Compound	Symmetry	lab value	Method	Average volume per atom [Å³ per atom]
Mo2C	Pbcn	-	rVV10	13
monoclinic AuCl3 (auric chloride)	P2_1/c, no. 14	volume = 26.81 Å³/atom (diffraction)	BEEF-vdW	32
Ni3Sn4	C2/m	volume = 17.86 Å³/atom (diffraction)	B3LYP	19
Be3Al2Si6O18 beryl	-	volume = 11.64 Å³/atom (diffraction)	rev-vdW-DF2	12
C15 HfV2	Fd-3m	volume = 16.54 Å³/atom (diffraction)	revPBE+D3	15
rhombohedral SnP2S6	R3, no. 146	-	LDA	21
monoclinic Ba6SbB3S12	P2_1/c, no. 14	volume = 25.59 Å³/atom (293 K, diffraction)	r2SCAN+D3	25
CaZnOS	P63mc	-	GGA-PBE	18
chalcopyrite zinc germanium diphosphide	I-42d, no. 122	volume = 20.05 Å³/atom (diffraction)	HSE06	20
tetragonal scheelite bismuth vanadium tetraoxide	-	BiVO4 (Pbcn): volume = 13.44 Å³/atom (diffraction)	LAK	13
orthorhombic Ni3B (trinickel boride)	Pnma, no. 62	volume = 9.48 Å³/atom (293 K, diffraction)	revPBE+D3	9
rocksalt strontium monotelluride	Fm-3m, no. 225	-	HSE06+D3	35
alpha-beryllium dihydride	-	volume = 8.09 Å³/atom (diffraction)	r2SCAN, at 300 K with vibrations	8
BaGd2CuO5	Pnma	volume = 14.16 Å³/atom (diffraction)	HSE06+D3	14
cubic FeV2O4	Fd-3m, no. 227	volume = 10.79 Å³/atom (diffraction)	B3LYP	11
orthorhombic RbCuZrS3	Cmcm, no. 63	-	rev-vdW-DF2	22
B20 RuGe	P2_13, no. 198	-	rVV10	15
orthorhombic KY(TeO3)2	Pnma, no. 62	volume = 17.39 Å³/atom (298 K, diffraction)	revPBE+D3	17
alpha-moly disilicide	I4/mmm, no. 139	volume = 13.42 Å³/atom (diffraction)	r2SCAN, at 300 K with vibrations	13
rhombohedral LiNO3 (lithium nitrate)	R-3c, no. 167	-	HSE06+D3	9
rhombohedral Tl3AsSe3 (thallium arsenic selenide)	R3m, no. 160	volume = 28.50 Å³/atom (diffraction)	vdW-DF-cx	28
tetragonal EuIr2Si2	I4/mmm, no. 139	volume = 16.78 Å³/atom (diffraction)	vdW-DF-cx	17
demicheleite-(I) (bismuth thioiodide)	-	volume = 29.62 Å³/atom (diffraction)	r²SCAN	33
NaI	Fm-3m	volume = 33.90 Å³/atom (diffraction)	optB86b-vdW	33
rhombohedral cesium trichlorogermanate	-	-	GGA-PBE	34
D019 yttrium trialuminide	-	-	revPBE	20
trigonal CaMg2Bi2	P-3m1, no. 164	volume = 29.76 Å³/atom (diffraction)	LAK	31
cubic MgS (magnesium monosulfide)	F-43m, no. 216	MgS (Fm-3m): volume = 17.61 Å³/atom (diffraction)	r²SCAN	23
monoclinic CrP4 (chromium tetraphosphide)	C2/c, no. 15	-	RPBE	15
zinc-blende CdSe	F-43m	CdSe (P63mc): volume = 28.05 Å³/atom (diffraction)	revTPSS	29
alpha-manganese(II) molybdate	-	volume = 14.23 Å³/atom (diffraction)	r2SCANh	14
monoclinic WAl4	Cm, no. 8	-	PBE+D3	16